According to GGA-PBE, intermetallic CrRuPt2Cd2 (R3m) (remark: doubtful) has a calculated E_gap of 0.0 eV.

At the DFT-LDA level, the iron niobium sulfide FeNbS4 (P2/m) (at 3 GPa) shows a calculated E_gap of 0.0 eV.

At the rev-vdW-DF2 level, Ge4S2SeTe (Pm) (+1% biaxial strain in the (001) plane) shows a calculated E_gap of 0.7 eV.

At the DFT-LDA level, β-quartz SiO2 shows a calculated E_gap of 5.3 eV. Measurements on SiO2 (hexagonal, P3121) find a band gap of 8.9 eV (direct).

According to LAK, GaAgSeS (I2_12_12_1) has a calculated E_gap of 1.4 eV. Experiment gives GaAgSeS (alloy, I-42d) a band gap of 2.33 eV (nanostructure, UV-vis absorption edge extrapolation).

At the HSE06@PBE level, the cadmium zinc sulfide CdZn2S3 (P3m1) (+3% uniaxial strain along [11-20]) shows a calculated E_gap of 2.3 eV.

At the HSE06@PBE level, Li8SiO6 (P6_3cm) shows a calculated E_gap of 6.4 eV.

According to GW (G0W0 from PBE), 2H-WSe2 (+1% biaxial strain in the (0001) plane) has a calculated E_gap of 1.2 eV. Experiment gives unstrained WSe2 (P63/mmc) a band gap of 1.23 eV.

According to GGA-PBEsol, the strontium aluminum hafnium oxide SrAl2HfO6 (P4/mmm) (remark: doubtful) has a calculated E_gap of 2.1 eV.

According to r²SCAN, PbGeSi14 (P-4m2) has a calculated E_gap of 0.2 eV.

According to GGA-PBE, Ti2V2Si3Pd (Pmmm) has a calculated E_gap of 0.0 eV.

At the LAK level, the tantalum tungsten nitride Ta3WN4 (Imm2) (-2% biaxial strain in the (010) plane) shows a calculated E_gap of 0.0 eV.

According to vdW-DF-cx, GaPO4 (I-4) has a calculated E_gap of 4.9 eV. Experimentally, GaPO4 (P3121) has a band gap of 7.1 eV.

According to revTPSS, intermetallic W2IrPt (Pmm2) has a calculated E_gap of 0.0 eV.

According to GGA-PBEsol, HfZr3S8 (Amm2) has a calculated E_gap of 0.7 eV.

At the GW (G0W0 from PBE) level, zinc blende ZnTe shows a calculated E_gap of 2.0 eV. In experiments on it, the band gap is 2.26 eV (cubic, 300 K).